Calculated properties

| compound | symmetry | system | theory | remark | result | expt. |
|---|---|---|---|---|---|---|
| D03 Cu3Al | - | copper-site zinc (next to 8 Cu), 8.33% Zn substitution | DFT (r2SCAN) | - | lattice constant a 5.804 Å; mean distance from the doped site to its 8 nearest neighbours 2.526 Å; change in volume per atom 1.131 % | - |
| bilayer manganite Sr2LaMn2O7 | - | - | DFT (r2SCAN) | - | lattice constant a 3.861 Å; lattice constant c 20.03 Å | a = 3.874 Å |
| RuPt | P4/nmm | - | DFT (r2SCAN) | - | lattice constant a 2.712 Å; lattice constant c 7.822 Å | - |
| BaFe2Se4 | I4/m | - | DFT (r2SCAN) | not the ground state; doubtful | lattice constant a 7.890 Å; lattice constant c 5.242 Å; density 5.749 g/cm³; mean distance to the nearest neighbour 2.408 Å; mean distance from Ba to its 12 nearest neighbours 3.573 Å | a = 8.015, c = 5.494 Å (295 K, powder X-ray diffraction) |